Simulation summary

Crystal  Space group  System  experimental value  Functional  Average volume per atom [Å3/atom]
Ni3C  P6_322, no. 182  -  -  DFT (PBEsol)  9.5
Ti2SnPtS8  P2/m, no. 10  -  -  rev-vdW-DF2  20.0
Ba5AgZn4  P4/mmm, no. 123  -  -  DFT (LDA)  30.5
Ag2ZnSiS4  I-4, no. 82  -  -  DFT (r2SCAN)  20.7
Rh7Au  Fm-3m  -  -  MS-PBEl  14.1
TiTa4Co5  P4/mmm, no. 123  -  -  PET-OMat-S (machine-learned potential)  13.9
Ir3Pt2Ni  C2/m, no. 12  -  -  MACE-MPA-0 (machine-learned potential)  14.3
NiAg2CuIn2  P3m1, no. 156  -1.5% biaxial strain in the (0001) plane  -  DFT (r2SCAN)  16.2
CuHgInTe3  Cm, no. 8  -  -  DFT (PBEsol)  31.1
SnSi2O6  C222  -2.4% biaxial strain in the (001) plane  -  DFT (r2SCAN)  15.9
YAu2Zn5  Immm, no. 71  -0.75% biaxial strain in the (001) plane  -  DFT (r2SCAN)  17.5
Ti3ZrBi2P2  P-3m1  P3m1 order with 4% unlike pairs  -  PET-OMat-S (machine-learned potential)  19.8
W2MoCo3  Pmm2  -  -  r2SCAN+rVV10  12.9
IrRuZnGa  F-43m, no. 216  +1% biaxial strain in the (110) plane  -  CHGNet 0.3.0 (machine-learned potential)  14.0
TaNb2W4Ru  R-3m, no. 166  -  -  MACE-MPA-0 (machine-learned potential)  16.5
C40 WSi2  -  -  WSi2 (I4/mmm): volume 13.48 Å³/atom (diffraction)  DFT (PBEsol)  13.4
Ti2CoRuSi2  R3m  -  -  DFT (r2SCAN)  15.5
CH4N2Se  P4/nmm  at 1 GPa  -  r2SCAN+D3(BJ)  11.3
yuanjiangite (AuSn)  -  +0.75% uniaxial strain along [0001]  unstrained AuSn (P63/mmc): volume 22.35 Å³/atom (diffraction)  DFT (r2SCAN)  23.1
MnNi2Al4  R-3m, no. 166  -  -  DFT (PBEsol)  13.2
In4NAs3  P3m1  +1% uniaxial strain along [0001]  -  hybrid DFT (HSE06)  25.1
LuNiIn2  Cmcm, no. 63  +2.4% biaxial strain in the (001) plane  -  DFT (PBEsol)  19.8
WNiP  P-62m, no. 189  -2.4% uniaxial strain along [0001]  -  MACE-MPA-0 (machine-learned potential)  12.2
BaSrTiSe4  P2_1/m, no. 11  -  -  DFT (r2SCAN)  30.7
alpha-Zn3P2  P42/nmc  -  volume 18.59 Å³/atom (diffraction)  DFT (PBEsol)  17.8
ScNbMn4  P4/mmm, no. 123  -  -  DFT (PBEsol)  13.2
Cu2ZnPbS4  P-42m, no. 111  -  -  DFT (r2SCAN)  20.6
Ba4NiAu  C2/m, no. 12  -  -  DFT (LDA)  39.4
PuCoC2  Amm2, no. 38  -  -  DFT (r2SCAN)  12.4
ScZr2Rh4Zn  R-3m, no. 166  +1.5% biaxial strain in the (11-20) plane  -  DFT (PBEsol)  16.2
Ti6C5S  C2/m, no. 12  -  -  CHGNet 0.3.0 (machine-learned potential)  11.1
SiTe2  I-42d, no. 122  at 6 GPa  -  CHGNet 0.3.0 (machine-learned potential)  27.1